First-principles data

crystal & symmetry & case & observed & functional & remark & result \\
\hline
rutile HfO2 & P42/mnm & - & HfO2 (phase not stated): electronic permittivity 4 (from refractive index squared) & GGA-PBE & - & ⟨ε$_{∞}$⟩ 4.700 \\
Ag & - & - & volume 17.06 Å³/atom (diffraction) & GGA-PBE & - & volume 18.0 Å^3/atom \\
YAl$_{2}$BN$_{4}$ & Cm, no. 8 & at 6 GPa & - & MACE-MPA-0 (machine-learned potential) & - & volume 9.7 Å^3/atom \\
MoSeS & P$\bar{6}$m2, no. 187 & +0.75% biaxial strain in the (0001) plane & - & PBE+D3(BJ) & - & volume 18.7 Å^3/atom \\
SrSnZr2O6 & Pmm2 & - & - & SevenNet-l3i5 (machine-learned potential) & - & G$_{Hill}$ 44.34 GPa; VRH-averaged elastic modulus E 116.0 GPa; ν$_{H}$ 0.308; polycrystalline P-wave velocity 5.470 km/s; transverse elastic wave velocity in the polycrystal 2.880 km/s; Debye temperature (elastic) 388.2 K \\
In$_{2}$NP & P$\bar{6}$m2, no. 187 & - & - & PBE+D3(BJ) & - & formation energy per atom 0.72 eV per atom \\
GeSi$_{2}$ & I$\bar{4}$m2, no. 119 & -1% uniaxial strain along [001] & - & GLLB-SC & - & hole conductivity effective mass (directional harmonic mean) 0.196 m₀ \\
alpha-Ta5Si3 & I4/mcm & - & - & GGA-PBEsol & - & mean density of states in a window of roughly ±0.4 eV centred on E$_{F}$ 0.366 states/eV per atom \\
PdNi$_{3}$ & Cmmm, no. 65 & - & - & GGA-PBEsol & without LO-TO splitting & highest phonon wavenumber at q = 0 (without LO–TO splitting) 301 cm-1 \\
V$_{2}$Mo$_{2}$Ge$_{3}$Si$_{5}$ & Amm2, no. 38 & - & - & RPBE & doubtful: it includes the strain energy of another functional's geometry & formation energy per atom -0.26 eV per atom \\
KNO3 & R3m & +1% uniaxial strain along [1-100] & - & LDA & doubtful: it relaxed to a cell whose proportions differ from the given one's by over 8% & ΔE vs. the undeformed cell 0.160 meV atom⁻¹; uniaxial stress (tension positive) 0.354 GPa \\
Cs2TiWBr6 & P-3m1 & on the lattice of Cs2TiWI6 & - & GGA-PBE & - & mean nearest-neighbor separation 2.942 Å; mean distance d$_{avg}$ of the 2 nearest atoms from the Br site 2.701 Å \\
BSb & F-43m & - & - & r2SCAN+rVV10 & - & volume 17.9 Å^3/atom \\
MoSTe & - & sheet, -1.5% biaxial strain in its plane & - & HSE06@PBE & doubtful & VBM depth below vacuum 4.74 eV \\
Mg$_{2}$YVO$_{6}$ & Cc, no. 9 & - & - & r2SCAN+rVV10 & doubtful: it includes the strain energy of another functional's geometry & formation energy per atom -2.99 eV per atom \\
AlBNAs & P$\bar{6}$m2, no. 187 & - & - & LDA & without LO-TO splitting & highest phonon wavenumber at q = 0 (without LO–TO splitting) 964 cm-1 \\
CdZnS$_{2}$ & P$\bar{4}$m2, no. 115 & +1% biaxial strain in the (110) plane & - & RPBE & - & ΔE vs. the undeformed cell 1.026 meV atom⁻¹; mean in-plane stress (negative in compression) 0.613 GPa \\
Pd$_{4}$InGa & P$\bar{6}$m2, no. 187 & - & - & LDA & - & density 11.30 g/cm3; mean nearest-neighbor separation 2.572 Å; unit-cell edge length a 4.352 Å; c lattice constant 5.465 Å; average distance from the Pd site to its first coordination shell 2.798 Å \\
LaHgAl$_{3}$ & I4mm, no. 107 & - & - & PET-MAD-S 1.6 (machine-learned potential) & - & formation energy per atom -0.46 eV per atom \\
SbVTe$_{4}$ & - & sheet, +3% uniaxial strain in its plane, at right angles to a shortest lattice vector & - & GGA-PBEsol & - & magnetization M 0.16 μ_B/atom \\
SnGe3 & P-6m2 & -1% biaxial strain in the (0001) plane & - & r²SCAN & - & volume 25.4 Å^3/atom \\
LaAgOS & P3m1, no. 156 & - & - & GGA-PBE & without LO-TO splitting & highest phonon wavenumber at q = 0 (without LO–TO splitting) 265 cm-1 \\
BaNb$_{4}$V$_{2}$O$_{16}$ & Amm2, no. 38 & - & - & PBE+U & - & magnetization M 0.00 μ_B/atom \\
orthorhombic V2WCN2 & Amm2, No. 38 & +3% biaxial strain in the (001) plane & - & GGA-PBEsol & doubtful & ΔE vs. the undeformed cell 41.22 meV atom⁻¹ \\